HSE12s run on ordered Ba2AsCl0.5Br0.5 in P2/m finished: computed minimum direct energy gap = 1.731 eV
r²SCAN+D3(BJ) run on BeCd2ZnTe4 in R3m finished: computed minimum direct energy gap = 1.538 eV
HISS+SOC run on ZnIn2GeN4 in I-42m finished: computed minimum direct energy gap = 2.266 eV
HISS run on SnTiO3 in R-3m, at the lattice parameters of ZnTiO3 (remark: doubtful: a control may not isolate what it is meant to, or may not be quite as described) finished: computed minimum direct energy gap = 1.625 eV
r²SCANh run on ordered Rb1.25K0.75S in Pm finished: computed minimum direct energy gap = 3.217 eV
TASK run on Li2PbGeS3Se in Cm, (010) in-plane biaxial strain of +1% finished: computed minimum direct energy gap = 3.196 eV
hybrid DFT (HSE06) run on Si2ClF5 in I4mm finished: computed minimum direct energy gap = 5.605 eV, hole eff. mass (directional harmonic avg.) = 3.603 mₑ
hybrid DFT (HSE06) run on Ag3AlGa2O6 in C2/m, +1% strain applied along the [001] axis finished: computed minimum direct energy gap = 2.486 eV
HISS run on ordered Cd0.75Zn0.25O in P-43m, (110) in-plane biaxial strain of +0.5% finished: computed minimum direct energy gap = 2.019 eV, elastic strain energy = 0.379 meV per atom, mean in-plane stress σ_∥ (positive = tensile) = 0.818 GPa [measured: unstrained Cd0.75Zn0.25O (alloy, Fm-3m): optical gap 2.8 eV]
revPBE0 run on LiLa2AuO2Se2 in P-4m2, (001) in-plane biaxial strain of +0.8% finished: computed minimum direct energy gap = 2.885 eV
hybrid DFT (HSE06) run on ScO2 in C2/m finished: computed minimum direct energy gap = 5.479 eV
hybrid DFT (HSE06) run on Al2O3 in R3m, at the lattice parameters of Ga2O3 finished: computed minimum direct energy gap = 4.858 eV [measured: unstrained Al2O3 (α, R-3c): band gap 8.8 eV (300 K)]